DFT results

Task: estimate the RPBE result for cubic NiO(001) (4.2 Å film) (remark: not the ground state; doubtful: it includes the strain energy of another functional's geometry).
Answer: surface energy 0.47 J/m2

Q: What does DFT (PBEsol) give for Si4GeC3 in P-43m?
A: The speed of sound (shear waves, polycrystal) is 5.370 km/s and the Debye temperature from elastic wave velocities is 759.8 K.

Task: estimate the r2SCAN+rVV10 result for a 2D slab of MoNbSe$_4$ in Cm (1 layer).
Answer: density of states within about 0.2 eV of the Fermi energy 0.616 states/eV per atom

Q: What does DFT-LDA give for HfO$_5$W in Pm?
A: The density of states within about 0.4 eV of the Fermi energy is 0.069 states/eV per atom.

Q: What does PBEsol+D3 give for a neutral Zn-on-Mg antisite defect in ordered Mg$_{0.25}$Zn$_{0.75}$O in Pm$\bar{3}$m (32-atom cell)?
A: The calculated largest gap near E$_F$ is 0.906 eV and the calculated occupied-unoccupied gap is 0.906 eV.
In experiments on Mg0.25Zn0.75O (alloy, wurtzite, P63mc), the band gap is 3.8 eV (film, 300 K, optical absorption).

Q: What does revPBE give for a sheet of Ge2TeSe?
A: The electron affinity (EA) is 3.24 eV.

Q: What does DFT (PBE) give for a film with its surfaces parallel to the (110) planes of AuNi$_2$Sn (about 9 Å thick)?
A: The work function is 4.74 eV.

Q: What does WC give for a 2D slab of PbSe in Cmcm (3 layers)?
A: The calculated lowest direct band-gap energy E$_{dir}$ is 0.903 eV.
In the lab, bulk PbSe (rocksalt, Fm-3m) shows a smallest direct gap of 0.29 eV (300 K, direct).